Mn4Fe2GaSn (space group Pmmm, no. 47)
functional: PBEsol
density ρ: 8.678 g/cc
nearest-neighbor distance averaged over all atoms: 2.524 angstrom
a-axis lattice constant: 3.586 angstrom
b lattice parameter: 3.780 angstrom
unit-cell edge length c: 7.337 angstrom
average Sn-site bond length (12 nearest neighbors): 2.648 angstrom

carborundum (space group P-3m1, no. 164)
functional: HSE06
atomic volume: 10.6 Å³/atom
expt.: SiC (R3m): volume = 10.33 Å³/atom (diffraction)

Cu9In2Ge (space group P4/mmm, no. 123)
functional: BEEF-vdW
atomic volume: 14.3 Å³/atom

IrCo8 (space group I4/mmm, no. 139)
functional: HSE06
remark: doubtful: the cell isn't fully relaxed
atomic volume: 12.2 Å³/atom

TiMo3N4 (space group P2/m, no. 10), (001) plane strained biaxially by +4.5%
functional: r2SCAN
atomic volume: 10.6 Å³/atom

delafossite copper(I) aluminate (space group R-3m, no. 166), ε_[0001] = +1%, uniaxial
functional: LDA
ΔE vs. the undeformed cell: 1.690 meV per atom
σ (uniaxial, tension positive): 5.729 GPa

Pd5PbP (space group P4/mmm, no. 123)
functional: PET-OMAD-S (machine-learned potential)
enthalpy of formation: -0.46 eV per atom

ordered AlSn0.5Ge0.5SbTe4 (space group Pm, no. 6)
functional: HSE06
theoretical minimum direct energy gap: 0.668 eV